Simulation summary

When MgGeN2 (Pna21) is measured, the band gap is 4.28 eV (film, optical transmittance). According to GLLB-SC, the (11-20) face of trigonal MgGeN2 (#156) (9.6 Å slab) has a calculated band gap of 2.29 eV.
At the DFT (r2SCAN) level, monoclinic KH2P (#11) shows a V/N of 20.3 Å³/atom.
According to MACE-MPA-0 (machine-learned potential), a neutral Na vacancy in cubic BiNaF6 (#225) (32 atoms per supercell, pure elements as reference) has an E_f of 6.46 eV.
According to DFT (PBE), hexagonal InNbTiC (#187) has a lowest zone-centre optic mode frequency (negative when imaginary) of 64.42 cm-1.
At the PBE+D3(BJ) level, an ultrathin sheet of rhombohedral Sb2SSeTe (#160) (2-layer slab) (remark: doubtful) shows an E_vac − E_VBM of 5.62 eV.
According to PET-MAD-S 1.6 (machine-learned potential), the neutral Se self-interstitial in trigonal Pt4SSe3Te4 (#156) (36 atoms per supercell, pure elements as reference) (remark: doubtful: it includes the strain energy of another functional's geometry) has an E_f of 2.88 eV.
At the PBE+D3(BJ) level, a neutral S antisite on the Se site in hexagonal MoNbS2Se2 (#187) (24-atom supercell) shows a mean outward displacement of first-shell atoms from the defect site of -0.025 angstrom and a displacement d_max of the most displaced host atom of 0.025 angstrom.
According to DFT (r2SCAN), a neutral Hf vacancy (site 1 of 2) in monoclinic TiZrHf2Si4 (#6) (32-atom supercell) has an average DOS within approximately ±0.4 eV of the Fermi level of 0.373 states/eV per atom.
At the PW91 level, trigonal Mo2Nb2TiN5 (#156) shows an average DOS within approximately ±0.4 eV of the Fermi level of 0.391 states/eV per atom.
According to PBE+D3, the (100) face of lautite (CuAsS) (#62) (22.3 Å slab) (remark: doubtful: it includes the strain energy of another functional's geometry) has a surface energy of 0.74 J m-2.
At the optB88-vdW level, the (11-20) face of rhombohedral ordered AlP0.6Sb0.4 (#160) (6.1 Å slab) (remark: doubtful: it includes the strain energy of another functional's geometry) shows a surface energy of 0.85 J m-2.
As measured, WS2 (C7, P63/mmc) has a formation enthalpy of -259.4 kJ/mol (298.15 K). According to PW91, orthorhombic WS2 (#31) (remark: doubtful: it includes the strain energy of another functional's geometry) has a formation energy per atom of -0.65 eV per atom.